Simulation summary

alpha-GeSe (space group Pnma), freestanding sheet, 1-layer slab / DFT-LDA / computed direct band gap: 1.071 eV [experiment: GeSe (Pnma): smallest direct gap = 1.52 eV (nanostructure, 4 layers, diffuse reflectance)]
Mg2CdO3 (space group Immm), (010) surface, 4.4 Å film / DFT (PBE) / computed direct band gap: 1.801 eV
trigonal MgCd2Cl6 (space group P-31m), freestanding sheet, 2-layer slab / HSE06@PBE / computed direct band gap: 5.387 eV
GaAl2PAs2 (space group Imm2), (010) surface, 12.0 Å film / HSE06@PBE / computed direct band gap: 2.320 eV
B4N3P (space group Cm) / MS2 / computed direct band gap: 2.339 eV
trigonal ScInN2(11-20) slab (space group P3m1), d_slab = 5.3 Å / DFT (PBEsol) / computed direct band gap: 1.183 eV
GeBiSbTe4 (space group R3m), sheet, 1 layer / SCAN / computed direct band gap: 0.581 eV [experiment: bulk GeBiSbTe4 (trigonal, R-3m): band gap = 0.2 eV]
antifluorite Li2Te (space group Fm-3m) / HSE06@PBE / computed direct band gap: 4.035 eV